Calculated properties

Crystal & Space group & Case & Functional & Remark & Result & lab value \\
\hline
ZrNb3O8 & Cm & - & GGA-PBEsol & - & calculated band gap 0.00 eV & - \\
strontium titanium niobium oxide (Sr$_{2}$TiNbO$_{6}$) & P4/mmm & - & MACE-MPA-0 (machine-learned potential) & - & softest optical mode frequency at q = 0 (negative if unstable) -71.10 cm⁻¹ & - \\
ordered In$_{0.5}$Ga$_{0.5}$Se & R3m & - & PBE+D3(BJ) & - & ΔE$_{f}$ -0.50 eV/atom & - \\
PbAs$_{2}$S$_{4}$ & Pnma & under uniaxial strain of -2.25% in the [001] direction & GGA-PBE & - & d$_{max}$ from As to its first coordination shell 2.752 angstrom; mean strain normal to the load axis 0.623 % & - \\
Hf2TiN3 & C2/m & Immm order & r²SCAN & - & average DOS within approximately ±0.4 eV of the Fermi level 0.371 states/eV per atom & - \\
La2SbF2Cl & P4mm & - & r²SCAN & - & effective mass of electrons 0.25 m₀ & - \\
Ho-Fe-Al compound HoFeAl & Amm2 & - & GGA-PBE & - & unit cell dimension a 8.672 angstrom; cell parameter along the b axis 5.374 angstrom; c-axis lattice parameter 9.179 angstrom & - \\
Ti-Al-Cu compound TiAlCu$_{2}$ & P4mm & - & EAM (force field) & doubtful: it relaxed to a cell whose proportions differ from the given one's by over 8%; without LO-TO splitting & highest Γ-point phonon frequency 278 cm⁻¹ & - \\
wurtzite aluminum monophosphide & P6$_{3}$mc & under uniaxial strain of +2% in the [1$\bar{1}$00] direction & PBEsol+D3(BJ) & - & calculated min. direct gap 2.189 eV & unstrained AlP (F-43m): smallest direct gap = 3.62 eV (experimental value from Madelung's handbook) \\
ordered InP$_{0.5}$Sb$_{0.5}$ & P4/mmm & - & GGA-PBE & - & volume per atom 25.7 Å³/atom & - \\
Co-Pd-Pt compound Co$_{3}$PdPt$_{3}$ & R3 & in the unit cell of Co$_{3}$PdNi$_{3}$ & GGA-PBEsol & - & average distance from each atom to its closest neighbor 2.430 angstrom; ⟨d⟩ from the Pt site to its 12 NNs 2.509 angstrom & - \\
InGaSeTe & P3m1 & - & r²SCAN & - & average DOS within approximately ±0.2 eV of the Fermi level 0.279 states/eV per atom; average Fermi velocity 6.757 10⁵ m/s & - \\